First-principles data

- orthorhombic AlAsGaN (110) (P2221, no. 17), slab thickness = 10.7 Å: hybrid DFT (HSE06) calculated electronic band gap 0.7 eV
- tetragonal silver indium telluride (I-42d, no. 122): DFT (r2SCAN) calculated electronic band gap 0.5 eV [measured: band gap 0.96 eV]
- tetragonal GeHgSb2 (110) (I-42d, no. 122), slab thickness = 6.7 Å: DFT-LDA calculated electronic band gap 0.0 eV
- V2W3Sn (Cmmm): DFT-LDA calculated electronic band gap 0.0 eV
- monoclinic CdNaO2Rb (C2/c, no. 15): hybrid DFT (HSE06) calculated electronic band gap 2.6 eV
- Hf2Ti2SnS10 (C2/m), sheet, 2 layers: HSE06+D3(BJ) calculated electronic band gap 1.4 eV
- rhombohedral SbTe2Ti2 (R-3m, no. 166): HSEsol calculated electronic band gap 0.0 eV
- hexagonal tungsten ditelluride (P-6m2, no. 187), nanosheet, 1L: hybrid DFT (HSE06) calculated electronic band gap 1.5 eV [measured: WTe2 (1T' monolayer, Pmn21): band gap 0.06 eV (monolayer, film, ARPES)]
- monoclinic FI2KSn (P21/m, no. 11), nanosheet, 1L: rVV10 calculated electronic band gap 2.6 eV
- LaSnSbO6 (P312): vdW-DF3-opt2 calculated electronic band gap 3.2 eV
- δ-AuSn (P63/mmc): rMS-RPBEl calculated electronic band gap 0.0 eV [measured: band gap 0 eV (B8_1, a metal, no gap)]
- CaBiO2I (I4mm), (100) surface, 9.9 Å film: HISS+SOC calculated electronic band gap 1.2 eV
- orthorhombic ScZn2Zr (010) (Cmcm, no. 63), slab thickness = 14.0 Å: hybrid DFT (HSE06) calculated electronic band gap 0.0 eV
- orthorhombic ordered In0.25Al0.75P (Pmm2, no. 25): DD-RSH-CAM calculated electronic band gap 2.2 eV
- AuTa4, thin (001)-oriented layer, ~11 Å thick ({110} of the parent cubic lattice), outermost Ta replaced by V: BLYP calculated electronic band gap 0.0 eV
- orthorhombic BaPdS2 (110) (Cmcm, no. 63), slab thickness = 17.0 Å: HSEsol calculated electronic band gap 1.5 eV
- CdNbVO6 (Amm2): hybrid DFT (HSE06) calculated electronic band gap 4.1 eV
- tetragonal CuEuGa3 (100) (I4mm, no. 107), slab thickness = 8.4 Å: DFT (PBEsol) (remark: not the ground state) calculated electronic band gap 0.0 eV
- ZrCo6Si6 (P6/mmm): WC calculated electronic band gap 0.0 eV
- monoclinic ordered Cd0.2Hg0.2Mg0.1Zn0.5Se (Pm, no. 6): DFT (PBEsol) calculated electronic band gap 0.2 eV
- orthorhombic Al2GeLa2 (100) (Cmcm, no. 63), slab thickness = 6.1 Å: rMS-RPBEl calculated electronic band gap 0.0 eV
- tetragonal Al2Ni3Ta (P4/mmm, no. 123): vdW-DF calculated electronic band gap 0.0 eV
- tetragonal ClFRb (I4/mmm, no. 139): hybrid DFT (HSE06) calculated electronic band gap 4.9 eV
- monoclinic AlInS3 (C2/m, no. 12), nanosheet, 2-layer: r²SCAN+D3(BJ) calculated electronic band gap 2.0 eV